Bi1 In1 S3 in Pm was studied in HSE06, where its theoretical lowest direct bandgap equals 2.73 eV and its theoretical band-gap energy (incl. SOC) equals 1.71 eV. Experimentally, Bi1 In1 S3 (Pnma) has a band gap of 1.3 eV (film, 500 nm, optical absorption).
Ta4CoSe2 in I4/mmm was studied in r²SCAN+rVV10, where its cell volume per atom equals 17.8 Å³ per atom.
Al4 Ca1 O7(1 0 0) in C2/c was studied in r²SCAN, where its ionization potential equals 7.29 eV.
Within RPBE, the (10-11) surface of ScMgBi2 in P-3m1 is found to have a ΔE_N (RPBE) of -1.22 eV.
Mo2Pd in C2/m was studied in r²SCAN, where its cell volume per atom equals 15.4 Å³ per atom.
Within r²SCAN, C8 Mn1 Ti6 V1 in P2/m is found to have a cell volume per atom of 9.8 Å³ per atom.
Within r²SCAN+rVV10, Ge1 In2 K2 Se6 in Cc is found to have a magnetic moment per atom of 0.00 μB per atom.
inverse Heusler Mn2NiSn was studied in r²SCAN, where its cell volume per atom equals 14.8 Å³ per atom.
Within r²SCAN, Dy1 O4 Ta1 in C2/c is found to have a density ρ of 9.22 g/cm3 and an E_hull (compound itself excluded from the hull) of 5 meV atom⁻¹.
Within the study of a defect (r²SCAN+rVV10, against HSE06's band edges, with one trapped carrier's self-interaction removed), Te on I's site in Sn3I4Br2 in Fdd2 is found to have a ΔHf of the defect at EF = E_VBM + Eg/2 in its most favorable growth limit of -0.08 eV.
Within r²SCAN, Re2 Ta1 in I4/mmm is found to have a cell volume per atom of 15.8 Å³ per atom.
Ge1 O6 Sn2 in Pbcn was studied in the study of doping limits (r²SCAN+rVV10, against HSE06's band edges), where its EF − EV at the p-type doping limit equals 1.21 eV and its n-type pinning energy below the CBM equals -1.91 eV.
Cu4 O5 W1 in P4/nmm was studied in r²SCAN+U+rVV10, where its cell volume per atom equals 14.2 Å³ per atom.
Within r²SCAN, B2 C1 La1 in Pbam is found to have a cell volume per atom of 12.3 Å³ per atom.
Within a learned potential, harmonic, on a structure that the potential relaxed and DFT didn't, Cu1 Gd1 Mg14 Se16 in Fmm2 (element: Cu) is found to have a wavenumber of the lowest-lying q = 0 optical phonon computed with an ML potential (negative for an unstable mode) of -22 cm-1, a highest zone-centre mode wavenumber from an ML force field neglecting LO/TO splitting of 281 cm-1, a lowest phonon frequency at cell-doubling wavevectors from a machine-learning potential (negative if imaginary) of -22 cm-1, a largest imaginary phonon frequency from a machine-learning potential (given as negative, 0 if none) of -22 cm-1 and a highest phonon frequency from a machine-learned interatomic potential of 333 cm-1.
Within rev-vdW-DF2, F1 K1 Xe34 in P-6m2 is found to have a cell volume per atom of 56.2 Å³ per atom.
Within HSE06, SrHo2Te4 in R-3m (remark: 4f levels left out) is found to have a theoretical electronic band gap of 1.68 eV.
N3 Nb1 Ta1(0 0 1) in Pmmn was studied in r²SCAN, where its workfunction equals 5.17 eV.
Within r²SCAN, Al2 Fe3 N1 O2 in P-3m1 is found to have a cell volume per atom of 10.3 Å³ per atom.
Within HSE06, Ge1 O7 Sb2 in C2/c is found to have a theoretical electronic band gap of 2.56 eV.
Al2 S5 Zn2 in I-4m2 was studied in r²SCAN, where its magnetic moment per atom equals 0.00 μB per atom.
Within r²SCAN, ordered Li2CuAs0.5P0.5 in Pmn21 is found to have a magnetic moment per atom of 0.00 μB per atom.
Cs2 O4 U1 in I4/mmm was studied in Slack's formula on r²SCAN+rVV10's elastic constants, where its κL (Slack, 300 K) equals 2.2 W m-1 K-1.
cubic LaCuO3 was studied in r²SCAN+U, where its bulk modulus B0 equals 192 GPa.